Measurements on BP (F-43m) find a volume of 11.68 Å³/atom (diffraction). LDA gives boron phosphide (BP) (space group P63/mmc, no. 194) a volume of 15 Å³/atom.
PBEsol gives ordered Hf0.5Zr0.5O2 (space group Pc, no. 7) ((010) biaxial strain, ε = +0.5%) a volume of 12 Å³/atom.
PBEsol gives ScNbGa2Sb2 (space group Amm2, no. 38) a volume of 19 Å³/atom.
PBE+D3 gives bismuth antimonide (BiSb) (space group Fm-3m, no. 225) a volume of 32 Å³/atom.
PET-MAD-S 1.6 (machine-learned potential) gives ordered Sn0.5Ge0.5Sb2Se4 (space group Cm, no. 8) a volume of 29 Å³/atom.
In the lab, NiGe (Pnma) shows a volume of 13.40 Å³/atom (diffraction). PET-MAD-S 1.6 (machine-learned potential) gives orthorhombic NiGe (space group Pnma) a volume of 13 Å³/atom.
PBE predicts that Ag4CuAuIn2 (space group Pmm2, no. 25) has a volume of 18 Å³/atom.
PET-OMAD-S (machine-learned potential) predicts that La5Bi3 (space group P63/mcm, no. 193) has a volume of 33 Å³/atom.
PET-OMat-S (machine-learned potential) gives Ag9InSn2 (space group P-6m2, no. 187) ((11-20) biaxial strain, ε = -2.4%) a volume of 20 Å³/atom.
Experimentally, unstrained BN (F-43m) has a volume of 5.91 Å³/atom (diffraction). vdW-DF-cx gives w-boron nitride (space group P63mc, no. 186) ((11-20) biaxial strain, ε = +1.6%) a volume of 6 Å³/atom.
MACE-MPA-0+D3(BJ) (machine-learned potential) gives TiPBr (space group P3m1) (-1.5% biaxial strain in the (0001) plane) a volume of 22 Å³/atom.
PBE gives GeTiO4 (space group P63mc, no. 186) a volume of 23 Å³/atom.
LDA gives ZrMoN2 (space group P-6m2, no. 187) a volume of 11 Å³/atom.
In the lab, V2C (Pbcn) shows a volume of 10.99 Å³/atom (diffraction). PBE predicts that divanadium carbide (V2C) (space group P-3m1, no. 164) has a volume of 11 Å³/atom.
vdW-DF-C09 gives ordered GaAs0.8Sb0.2 (space group R3m, no. 160) ((10-10) biaxial strain, ε = -1%) a volume of 24 Å³/atom.
Measurements on BiOCl (P4/nmm) find a volume of 18.52 Å³/atom (diffraction). PBE+D3(BJ) gives tetragonal bismuth chloride oxide (space group P4/nmm, no. 129) a volume of 19 Å³/atom.
rev-vdW-DF2 predicts that PbCdS2 (space group Cm, no. 8) has a volume of 24 Å³/atom.
PBE+D3(BJ) gives InB3N4 (space group Imm2, no. 44) a volume of 11 Å³/atom.
PBEsol predicts that ordered Sn0.5Si0.5O2 (space group Cmmm, no. 65) ((001) biaxial strain, ε = +1.5%) has a volume of 10 Å³/atom.
PBE gives Sm2CrGa8 (space group P4/mmm, no. 123) a volume of 20 Å³/atom.
PET-OMat-S (machine-learned potential) predicts that Zr2TiNiSi4 (space group Pm, no. 6) (ε_[010] = -2%, uniaxial) has a volume of 16 Å³/atom.
MACE-MPA-0 (machine-learned potential) predicts that GaMn (space group Pm-3m) (remark: not the ground state) has a volume of 14 Å³/atom.
PBE+D3(BJ) predicts that ordered InSe0.75S0.25 (space group P3m1, no. 156) has a volume of 29 Å³/atom.
Measurements on SiC (F-43m) find a volume of 10.35 Å³/atom (diffraction). PBEsol predicts that β-silicon carbide has a volume of 10 Å³/atom.